Calculated properties

[GFN1-xTB (tight binding)] Ge3Si5 (Amm2), (100) biaxial strain, ε = +2%: volume per atom = 23.4 Å3/atom
[MACE-MPA-0 (machine-learned potential)] lead ruthenium niobium oxide (Pb2RuNbO6) (P4/mmm), (001) biaxial strain, ε = -2%: volume per atom = 13.3 Å3/atom
[DFT-LDA] RuNiGeSi (Pm): volume per atom = 12.9 Å3/atom
[DFT (PBEsol)] silver copper gallium selenide (AgCuGa2Se4) (I-4): volume per atom = 22.9 Å3/atom
[r2SCAN meta-GGA] In7AlN8 (Pm), -1% biaxial strain in the (001) plane: volume per atom = 14.7 Å3/atom
[DFT (PBE)] Heusler MnFe2Si (remark: not the ground state): volume per atom = 10.9 Å3/atom; vs lab value: volume 10.92 Å³/atom (diffraction)
[vdW-DF-C09] Ni4B3 (C2/c), +1% biaxial strain in the (100) plane: volume per atom = 8.5 Å3/atom; vs lab value: unstrained Ni4B3 (C2/c): volume 8.52 Å³/atom (diffraction)
[r2SCAN meta-GGA] scandium aluminum nitride (ScAl3N4) (Pm-3m): volume per atom = 9.2 Å3/atom
[DFT (PBEsol)] AlTaO4 (Cmc21): volume per atom = 11.9 Å3/atom; vs lab value: AlTaO4 (C2/m): volume 11.73 Å³/atom (diffraction)
[SevenNet-l3i5 (machine-learned potential)] mercury zinc selenide (HgZnSe2) (P3m1), -1% [0001] uniaxial strain: volume per atom = 27.0 Å3/atom
[DFT (PBE)] potassium trifluoroargentate(II) (I4/mcm): volume per atom = 16.9 Å3/atom; vs lab value: KAgF3 (Cmmm): volume 16.10 Å³/atom (diffraction)
[rSCAN] YHg intermetallic (Pm-3m), (001) biaxial strain, ε = -2%: volume per atom = 25.1 Å3/atom; vs lab value: unstrained YHg (Pm-3m): volume 24.96 Å³/atom (diffraction)
[DFT (PBE)] InYAs2N4 (P-4m2): volume per atom = 13.4 Å3/atom
[DFT (PBEsol)] erbium hafnium carbide (ErHfC4) (Pmmm), (010) biaxial strain, ε = +0.5%: volume per atom = 10.1 Å3/atom
[revTPSS] CsLuZr2O6 (Amm2), at 1.5 GPa: volume per atom = 14.2 Å3/atom
[r2SCAN meta-GGA] YTaAg3Ga3 intermetallic (P-4m2), (110) biaxial strain, ε = +0.5%: volume per atom = 18.5 Å3/atom
[PET-OMat-S (machine-learned potential)] Sr2GaTaO6 (Fm-3m): volume per atom = 12.7 Å3/atom; vs lab value: Sr2GaTaO6 (I4/m): volume 12.27 Å³/atom (298 K, diffraction)
[PET-OMAD-S+D3(BJ) (machine-learned potential)] tin diselenide (Ibam), +0.5% [100] uniaxial strain: volume per atom = 28.3 Å3/atom; vs lab value: unstrained SnSe2 (P-3m1): volume 25.73 Å³/atom (diffraction)
[Tersoff (force field)] GeSi9 (Cm): volume per atom = 20.3 Å3/atom
[DFT (PBEsol)] titanium dioxide (P6222): volume per atom = 19.7 Å3/atom; vs lab value: TiO2 (P42/mnm): volume 10.41 Å³/atom (diffraction)
[MACE-MPA-0+D3(BJ) (machine-learned potential)] tantalum pentoxide (Cm), +1.5% [001] uniaxial strain: volume per atom = 13.1 Å3/atom; vs lab value: unstrained Ta2O5 (Pmmm): volume 12.73 Å³/atom (diffraction)
[DFT (PBE)] ZrTiS4 (P4/nbm): volume per atom = 19.8 Å3/atom
[CHGNet 0.3.0 (machine-learned potential)] In4SiO8 (C2/m), pressurized to 1.5 GPa: volume per atom = 13.4 Å3/atom
[DFT (PBEsol)] gallium antimonide-I: volume per atom = 28.5 Å3/atom